Simulation summary

We ran PBEsol on the barium scandium molybdenum oxide Ba2ScMoO6 (Fm-3m, #225) and found that its ρ_calc is 6.333 g cm⁻³, its mean distance to the closest neighbouring atom is 2.158 Å, its lattice parameter along the a axis is 8.126 Å and its average nearest-neighbor distance at the 5-coordinate Ba site is 2.874 Å. When Heusler Fe2GaTi (-0.75% biaxial strain in the (001) plane) is calculated with r2SCAN (remark: doubtful), the ρ_calc is 7.172 g cm⁻³, the mean distance to the closest neighbouring atom is 2.591 Å, the shortest Ti nearest-neighbour distance is 2.591 Å, the d_max from Ti to its first coordination shell is 2.591 Å and the lattice strain Δd/d0 of the (001) planes is 8.102 %. When the lanthanum lutetium oxide LaLu2O4 (Cmcm, #63) is calculated with r2SCAN, the ρ_calc is 9.303 g cm⁻³, the mean distance to the closest neighbouring atom is 2.256 Å, the lattice parameter along the a axis is 3.300 Å, the b lattice parameter is 10.96 Å, the unit-cell edge length c is 10.91 Å and the average nearest-neighbor distance at the 6-coordinate Lu site is 2.264 Å. When AgAlGaNaO4 (C2, #5) is calculated with r2SCAN, the ρ_calc is 4.710 g cm⁻³, the mean distance to the closest neighbouring atom is 1.921 Å, the lattice parameter along the a axis is 7.132 Å, the b lattice parameter is 24.23 Å, the unit-cell edge length c is 5.031 Å and the ∠(a, c) of the conventional cell is 134.8 deg. We ran HSE06+D3 on krypton (Kr) (P63/mmc, #194) and found that its ρ_calc is 2.458 g cm⁻³, its mean distance to the closest neighbouring atom is 4.309 Å, its lattice parameter along the a axis is 4.309 Å, its unit-cell edge length c is 7.041 Å and its average nearest-neighbor distance at the 12-coordinate Kr site is 4.310 Å. Experimentally, Kr (P63/mmc) has a = 4 Å (film, 26 K). Experimentally, Kr (solid, Fm-3m) has a density of 3.092 g/cm³ (0 K). When the iridium ruthenium selenide Ir3RuSe8 (R-3, #148) is calculated with r2SCAN, the ρ_calc is 9.913 g cm⁻³, the mean distance to the closest neighbouring atom is 2.484 Å, the lattice parameter along the a axis is 8.532 Å, the unit-cell edge length c is 10.44 Å and the average nearest-neighbor distance at the 3-coordinate Se site is 2.495 Å. When CdF4H2 (Fddd, #70) is calculated with HSE06, the ρ_calc is 4.284 g cm⁻³, the mean distance to the closest neighbouring atom is 1.307 Å, the lattice parameter along the a axis is 5.554 Å and the average nearest-neighbor distance at the 8-coordinate Cd site is 2.350 Å. We ran PBEsol on the rubidium manganese fluoride Rb2MnF5 (P4/mmm, #123) and found that its ρ_calc is 3.573 g cm⁻³, its mean distance to the closest neighbouring atom is 2.170 Å, its lattice parameter along the a axis is 5.994 Å, its unit-cell edge length c is 4.151 Å and its average nearest-neighbor distance at the 10-coordinate Rb site is 2.981 Å. Experiment gives it a = 6.1, c = 4.14 Å (tetragonal). We ran PBEsol on intermetallic FeRhCu (P4/nmm, #129) and found that its ρ_calc is 10.15 g cm⁻³, its mean distance to the closest neighbouring atom is 2.533 Å, its lattice parameter along the a axis is 2.615 Å, its unit-cell edge length c is 10.64 Å and its average nearest-neighbor distance at the 12-coordinate Cu site is 2.549 Å. We ran r2SCAN on intermetallic IrCo3 (Pm-3m, #221) and found that its ρ_calc is 12.70 g cm⁻³, its mean distance to the closest neighbouring atom is 2.574 Å, its lattice parameter along the a axis is 3.640 Å and its average nearest-neighbor distance at the 12-coordinate Co site is 2.574 Å. We ran r2SCAN on CaTl2Po4 (I4/mmm) and found that its ρ_calc is 8.266 g cm⁻³, its mean distance to the closest neighbouring atom is 3.318 Å, its lattice parameter along the a axis is 8.869 Å, its unit-cell edge length c is 6.563 Å and its average nearest-neighbor distance at the 4-coordinate Tl site is 3.410 Å. We ran r2SCAN on intermetallic MoCo2Ti (I-4m2, #119) (at 10 GPa) and found that its ρ_calc is 8.864 g cm⁻³, its mean distance to the closest neighbouring atom is 2.511 Å and its minimum Mo–neighbor distance d_min is 2.511 Å. We ran r2SCAN on intermetallic MoCu2Al (P4/mmm, #123) and found that its ρ_calc is 7.942 g cm⁻³, its mean distance to the closest neighbouring atom is 2.548 Å, its lattice parameter along the a axis is 2.771 Å, its unit-cell edge length c is 6.806 Å and its average nearest-neighbor distance at the 12-coordinate Mo site is 2.722 Å. We ran r2SCAN on the barium copper sulfide BaCu2S4 (I41/a, #88) and found that its ρ_calc is 4.076 g cm⁻³, its mean distance to the closest neighbouring atom is 2.352 Å, its lattice parameter along the a axis is 7.590 Å, its unit-cell edge length c is 11.11 Å and its average nearest-neighbor distance at the 2-coordinate S site is 2.235 Å. When intermetallic V2Rh (I4/mmm, #139) is calculated with r2SCAN, the ρ_calc is 8.453 g cm⁻³, the mean distance to the closest neighbouring atom is 2.560 Å, the lattice parameter along the a axis is 2.976 Å, the unit-cell edge length c is 9.082 Å and the average nearest-neighbor distance at the 14-coordinate V site is 2.759 Å. When CNTaW (P3m1, #156) is calculated with r2SCAN, the ρ_calc is 14.97 g cm⁻³, the mean distance to the closest neighbouring atom is 2.160 Å, the lattice parameter along the a axis is 3.056 Å, the unit-cell edge length c is 10.72 Å and the average nearest-neighbor distance at the 6-coordinate Ta site is 2.206 Å. When the tin zinc selenide SnZn4Se5 (I-4m2, #119) is calculated with HSE06, the ρ_calc is 5.030 g cm⁻³, the mean distance to the closest neighbouring atom is 2.520 Å, the lattice parameter along the a axis is 4.092 Å, the unit-cell edge length c is 30.57 Å and the average nearest-neighbor distance at the 4-coordinate Sn site is 2.891 Å. We ran PBEsol on intermetallic TiNi2 (Fd-3m, #227) and found that its ρ_calc is 7.575 g cm⁻³, its mean distance to the closest neighbouring atom is 2.474 Å, its lattice parameter along the a axis is 6.617 Å and its average nearest-neighbor distance at the 6-coordinate Ni site is 2.340 Å. When Au2BaBr2S2Sr (P4mm, #99) is calculated with r2SCAN, the ρ_calc is 6.322 g cm⁻³, the mean distance to the closest neighbouring atom is 2.854 Å, the lattice parameter along the a axis is 5.119 Å, the unit-cell edge length c is 8.448 Å and the average nearest-neighbor distance at the 8-coordinate Br site is 3.396 Å. When the chromium indium silicide Cr6InSi (Pm-3, #200) (-2% biaxial strain in the (001) plane) is calculated with r2SCAN, the ρ_calc is 7.772 g cm⁻³, the mean distance to the closest neighbouring atom is 2.138 Å, the shortest Si nearest-neighbour distance is 2.485 Å, the d_max from Si to its first coordination shell is 2.545 Å and the lattice strain Δd/d0 of the (001) planes is 1.349 %. We ran r2SCAN on intermetallic V5Pb (Cmmm, #65) and found that its ρ_calc is 8.613 g cm⁻³, its mean distance to the closest neighbouring atom is 2.548 Å, its lattice parameter along the a axis is 4.405 Å, its b lattice parameter is 12.52 Å, its unit-cell edge length c is 3.231 Å and its average nearest-neighbor distance at the 14-coordinate Pb site is 2.909 Å. We ran r2SCAN on AgZn2GaO4 (Ama2) and found that its ρ_calc is 6.075 g cm⁻³, its mean distance to the closest neighbouring atom is 1.940 Å, its lattice parameter along the a axis is 6.503 Å, its b lattice parameter is 6.560 Å and its unit-cell edge length c is 9.544 Å. When intermetallic Au3In (I4/mmm, #139) is calculated with r2SCAN, the ρ_calc is 15.90 g cm⁻³, the mean distance to the closest neighbouring atom is 2.945 Å, the lattice parameter along the a axis is 4.165 Å, the unit-cell edge length c is 8.497 Å and the average nearest-neighbor distance at the 8-coordinate In site is 2.960 Å. We ran r2SCAN on CdHg3S2Se2 (R-3m, #166) and found that its ρ_calc is 8.726 g cm⁻³, its mean distance to the closest neighbouring atom is 2.801 Å, its lattice parameter along the a axis is 3.969 Å, its unit-cell edge length c is 39.19 Å and its average nearest-neighbor distance at the 6-coordinate Hg site is 2.836 Å.